1. Ca2 Pt1 Zn2 (C2/m, #12): DFT (r2SCAN) mean atoms-in-molecules (AIM) charge on Ca 1.36 e, mean atoms-in-molecules (AIM) charge on Pt -1.70 e, mean atoms-in-molecules (AIM) charge on Zn -0.51 e
2. rhombohedral lanthanum manganite: hybrid DFT (HSE06) calculated band-gap energy 0.0 eV [experimental value: LaMnO3 (Jahn-Teller distorted perovskite, Pnma): band gap 1.5 eV (single crystal, reflectance with Kramers-Kronig analysis)]
3. Ir2 La5 Ru1 (Cm, #8): DFT (r2SCAN) La-5d N(E_F) per eV per La atom 0.50, La-4f N(E_F) per eV per La atom 0.044, Ru-4d N(E_F) per eV per Ru atom 0.17, Ir-5d N(E_F) per eV per Ir atom 0.089
4. Cu2 Pd4 Zn3 (P-3m1, #164): DFT (r2SCAN) real part of the dielectric function at 633 nm -12, imaginary relative permittivity (2nk) at 633 nm 15
5. Ag1 Ni2 Sn4 (R-3m, #166): DFT (r2SCAN) calculated band-gap energy 0.0 eV
6. Ba3 Mg1 Mo2 O9 (C2, #5): r²SCAN+U shifted to the HSE06 gap calculated onset–gap separation (E_onset − E_gap) 0.62 eV, direct absorption onset at α = 10 μm⁻¹ 1.92 eV, direct contribution to the absorption coefficient at 589 nm 28 per μm, maximum theoretical PV efficiency for a 0.5-micrometer-thick absorber (direct absorption only) 13.8 %
7. Al11 Mn1 Y1 (C2/m, #12): DFT (r2SCAN) largest on-site spin moment (sphere-integrated) 2.55 μB
8. Br3 Cl4 Pb2 Rb3 (Imm2, #44): r²SCAN shifted to the HSE06 gap + spin-orbit coupling calculated onset–gap separation (E_onset − E_gap) 0.01 eV, direct absorption onset at α = 10 μm⁻¹ 3.10 eV, direct contribution to the absorption coefficient at 589 nm 0.00 per μm, maximum theoretical PV efficiency for a 0.5-micrometer-thick absorber (direct absorption only) 18.4 %
9. F1 O4 Rb1 S1 (P-1, #2): DFT (r2SCAN) single-crystal elastic constant C11 36.2 GPa, single-crystal elastic constant C12 13.1 GPa, single-crystal elastic constant C13 13.2 GPa, single-crystal elastic constant C22 29.8 GPa, single-crystal elastic constant C23 9.0 GPa, single-crystal elastic constant C33 38.2 GPa
10. Hf1 Rh2 Si1 (Cmcm, #63): DFT (r2SCAN) Fermi-level density of states g(E_F) in the presence of SOC 0.52 per eV per atom, cohesion energy calculated with SO coupling 6.33 eV per atom
11. Ca8 Pd2 Rh1 (Cm, #8): DFT (r2SCAN) plasma energy ħω_p 2.44 eV, RMS Fermi velocity 3.53 ×10⁵ m/s, ρ_0 × λ 31.2 ×10⁻¹⁶ Ω m², ħω_p,min 2.17 eV, ħω_p (max) 2.71 eV, product of resistivity and electron mean free path along the most favourable axis 24.9 ×10⁻¹⁶ Ω m²
12. Au2 Ir1 Sc1 (P4/mmm, #123), iridium-193 Mössbauer spectra: DFT (r2SCAN) δ(Ir) relative to metallic Ir -0.68 mm/s